1. CrRhAs (P6̄2m), moments aligned ↑↑↓: LDA density of states within about 0.2 eV of the Fermi level 0.894 states/eV per atom, spin polarisation near the Fermi level 3.13 %, largest spin moment on one atom 2.627 μB; vs experiment: CrRhAs (P-62m): ordered moment 2.21 μB (for Cr, 3.5 K, neutron powder diffraction)
2. C₄H₅BrClN₃ (P1̄): rVV10 (remark: without LO-TO splitting) top optical phonon 3389 cm-1
3. PdAu (Imma): r²SCAN density 15.52 g/cm³, mean distance to the nearest neighbour 2.841 Å, lattice constant a 5.695 Å, lattice constant b 8.024 Å, lattice constant c 5.683 Å
4. Ta₃WB₃ (R3m), uniaxially strained by +2.25% along [0001]: MACE-MPA-0 (machine-learned potential) energy relative to the unstrained cell 2.797 meV/atom, uniaxial stress, positive in tension 3.253 GPa
5. Pb₄Zn₂Se₅Te (P3m1): r²SCAN energy of formation -0.53 eV/atom
6. Ga₄Al₂N₅P (Cm): HSE theoretical smallest direct gap 1.062 eV, median energy of the optical transitions 7.806 eV
7. Nb₆Ti₇ (R3̄m): PET-OMat-S (machine-learned potential) energy of formation 0.12 eV/atom
8. AlB4N5 (Imm2): HSE theoretical smallest direct gap 4.738 eV, median energy of the optical transitions 12.91 eV
9. UPS (P4/nmm): r²SCAN bulk modulus 93 GPa
10. hexachlorobenzene (C₆Cl₆): HSE06+D3(BJ) theoretical smallest direct gap 4.530 eV
11. sodium hexafluoroantimonate (Fm3̄m): GGA-PBEsol (remark: doubtful) hole mass (harmonic mean over directions) 5.106 m_e
12. Pt₂Se₃ (R3̄m), -3% biaxial (0001) strain at constant perpendicular cell length: BEEF-vdW density of states within about 0.2 eV of the Fermi level 0.271 states/eV per atom, energy relative to the unstrained cell 24.12 meV/atom, mean in-plane stress, positive in tension -6.127 GPa